[DFT (PBEsol)] InZnPt2Mg2 in P-4m2 (remark: without LO-TO splitting): top optical phonon = 277 cm-1
[DFT-LDA] C6H15N3O7 in P2_1, under an applied pressure of 1 GPa: calculated smallest direct gap = 3.510 eV
[r2SCAN meta-GGA] Ca3PbSe4 in P4/mmm: bulk modulus = 52 GPa
[optPBE-vdW] cubic perovskite FeBaO3, +2.4% [111] uniaxial strain, lateral dimensions fixed: net moment = 0.71 μB/atom; vs lab value: unstrained FeBaO3 (cubic perovskite, Pm-3m): saturation moment per atom 0.7 μB (powder, in a saturating field, magnetisation)
[PET-OMat-S (machine-learned potential)] Mn2B2Sn in Cmmm: volume = 10.9 Å³/atom
[DFT (PBEsol)] SrPd2Si2 in P4/nmm: energy of formation = -0.78 eV/atom
[DFT-LDA] Cu4Ba4TeSSe4 in P-1 (remark: doubtful: it includes the strain energy of another functional's geometry): energy of formation = -1.10 eV/atom
[rev-vdW-DF2] Nb3WS7Te in Pm, under an applied pressure of 3 GPa: density of states within about 0.4 eV of the Fermi level = 0.641 states/eV per atom
[DFT (PBEsol)] VSnF5 in Immm, ↑↓↑↓ spin stacking of (110) planes: largest spin moment on one atom = 1.553 μB, energy relative to the ferromagnetic start = 78.72 meV per V atom
[WC] anti-K2NiF4-type Sr4Sb2O: calculated band gap = 0.90 eV
[r2SCAN meta-GGA] TiGeO4 in C2/m: lattice constant a = 10.05 Å, lattice constant b = 3.772 Å, lattice constant c = 7.473 Å, density = 4.666 g/cm³, mean distance to the nearest neighbour = 1.897 Å, β of the conventional cell = 112.1 °
[HSE06 hybrid DFT] Co3Pd5 in P2/m (remark: not the ground state; doubtful: it includes the strain energy of another functional's geometry): energy of formation = -0.29 eV/atom